Formula & Space group & Case & Theory & Remark & Result & experimental value \\
\hline
AlGaNAs & R3m & neutral vacancy on the Al sublattice, simulation box of 28 atoms & r2SCAN+rVV10 & - & DOS within ~0.4 eV of E$_F$ 0.141 states/eV per atom & - \\
FeNi$_3$ & Pmmn & (100) surface plane, 8.0 Å slab & DFT (PBE) & doubtful: it includes the strain energy of another functional's geometry & surface energy per unit area 2.3 J/m² & - \\
TiHfSiGe & Pm & (010) surface plane, 9.2 Å slab & MACE-MPA-0 (machine-learned potential) & - & surface energy per unit area 1.7 J/m² & - \\
monoclinic CsH$_2$PO$_4$ & P2$_1$/m & - & DFT (PBE) & - & a 4.975 Å; lattice constant b 6.464 Å; c-axis lattice parameter 8.014 Å; density 3.084 g/cm3; average nearest-neighbor distance 1.486 Å; ∠(a, c) of the conventional cell 106.1 deg & a = 7.912, b = 6.383, c = 4.88 Å (X-ray diffraction, on the paper's own axes), density = 3.2 g/cm³ (monoclinic) \\
Si$_3$C & R3m & (11$\bar{2}$0) surface plane, 8.2 Å slab & PET-MAD-S 1.6 (machine-learned potential) & - & surface energy per unit area 1.0 J/m² & - \\
KLiTaNbO6 & R3 & - & HSE06@PBE & - & calculated energy band gap 4.5 eV & - \\
Sb$_2$Se$_3$ & - & sheet & DFT (PBEsol) & - & electron affinity (EA) 4.8 eV & - \\
HfSiO$_4$ & Fmmm & - & DFT (PBEsol) & - & average electron effective mass 0.78 m_e & - \\
Co$_2$CaAs$_2$ & I4/mmm & (101) surface plane, 7.5 Å slab & MACE-MPA-0 (machine-learned potential) & - & surface energy per unit area 0.9 J/m² & - \\
ordered Mg$_{0.5}$Zn$_{0.5}$ & Pmmn & (100) surface plane, 9.3 Å slab & WC & - & calculated energy band gap 0.0 eV & bulk Mg0.5Zn0.5 (oP4 (AuCd type), Pmma): band gap = 0 eV (a metal, no gap) \\
ordered In$_{0.5}$Al$_{0.5}$N & P3m1 & (11$\bar{2}$0) surface plane, 8.3 Å slab & DFT (PBEsol) & - & VBM depth below vacuum 5.4 eV & - \\
2H-SnS$_2$ & - & sheet, N = 2 layers & DFT-LDA & - & cleaving energy 0.2 J/m² & - \\
FeKTe$_2$ & C2/c & Ni incorporated on the Fe sublattice, biaxial ε$_∥$ = +3% on (010), doping level 1/8 & DFT (PBE) & - & a 8.035 Å; lattice constant b 12.32 Å; c-axis lattice parameter 6.110 Å; ⟨d⟩ from the doped site to its 4 NNs 2.519 Å; change in average atomic volume -1.040 % & - \\
MoSeTe & R3m & - & DFT-LDA & without LO-TO splitting & highest optical phonon frequency at Γ 323 cm⁻¹ & - \\
tetragonal SnO & - & sheet, N = 2 layers & PBE+D3(BJ) & - & VBM depth below vacuum 4.5 eV & SnO (P4/nmm): ionisation energy = 4.65 eV (film, p-type, measured in air, photoelectron spectroscopy in air) \\
cubic HfSrO$_3$ & Pm$\bar{3}$m & - & DFT (PBE) & - & mean clamped-ion dielectric constant 4.360; direction-averaged n(0) 2.088; birefringence Δn (n$_e$ − n$_o$) 0.000 & - \\
wurtzite LiCl & - & (10$\bar{1}$0) surface plane, 13.6 Å slab & DFT (PBE) & - & electron affinity (EA) 1.7 eV & - \\
Ga3SbAs2 & P3m1 & (11-20) surface, 8.4 Å film & HSEsol & - & calculated energy band gap 1.4 eV & - \\
Al$_2$SbBi & Pm & neutral Sb-on-Al antisite (site 6 of 6), 24-atom supercell, elemental reference states & PBE+D3 & doubtful: it includes the strain energy of another functional's geometry & defect formation enthalpy ΔH$_f$ 1.8 eV & - \\
BiNaSe$_2$ & R3m & - & DFT (PBE) & - & calculated max. energy gap near E$_F$ 1.224 eV; calculated HOMO-LUMO gap 1.224 eV & - \\
Sn$_3$Si$_2$CGe$_4$ & Imm2 & - & DFT (PBEsol) & doubtful & DOS within ~0.2 eV of E$_F$ 0.061 states/eV per atom & - \\
AlGa$_2$As$_3$ & Imm2 & (010) surface plane, 6.1 Å slab & HSE06@PBE & - & VBM depth below vacuum 5.6 eV & - \\
PbSiN$_2$ & P3m1 & - & PET-OMat-S+D3(BJ) (machine-learned potential) & doubtful: the cell is unstable against strain in DFT & elastic stiffness c11 260.0 GPa; elastic stiffness c12 77.51 GPa; elastic stiffness c13 1.22 GPa; elastic stiffness c33 63.18 GPa; elastic stiffness c44 -10.00 GPa & - \\
ordered InP$_{0.5}$Sb$_{0.5}$ & R3m & (11$\bar{2}$0) surface plane, 6.6 Å slab & PBE+D3(BJ) & - & calculated energy band gap 0.3 eV & - \\